Simulation summary

monoclinic Bi4Sc2Ba3 (C2/m, #12) was studied in r2SCAN, where its bulk elastic modulus equals 25 GPa.
A neutral Al-on-Zr antisite in Zr3Co2PdAl3 (P31m) (27-atom cell) was studied in MN15-L, where its N(E) within ~0.4 eV of EF equals 0.590 states/eV per atom.
orthorhombic PtIr5Sc6(010) (Cmmm, #65) (6.6-Å-thick slab) was studied in r²SCAN+SOC, where its work function Φ equals 4.23 eV.
Within HSE06+D3, monoclinic Sb2Se2S (Cm, #8) is found to have a calculated E_gap of 0.82 eV. In experiments on Sb2Se2S (alloy, Pnma), the band gap is 1.25 eV (nanostructure, optical absorption).
tetragonal PtY5Se4(100) (I4/mmm, #139) (8.0-Å-thick slab) was studied in SOGGA, where its N(E) within ~0.2 eV of EF equals 0.659 states/eV per atom.
A neutral Bi vacancy in Ca5Si2Bi (Fmmm) (32-atom cell, from the pure elements) was studied in PET-OMAD-S (machine-learned potential), where its defect formation energy equals 3.03 eV.
RbAuO (I4/mmm) was studied in r²SCAN+D3(BJ)-ATM, where its average volume per atom equals 23.6 Å³/atom.
monoclinic GaAl5Pt8Ca4Si2 (C2, #5) (two dopants in close proximity) was studied in r²SCAN+D3(BJ)-ATM, where its N(E) within ~0.4 eV of EF equals 0.435 states/eV per atom and its pair binding energy (negative = bound) equals 0.002 eV.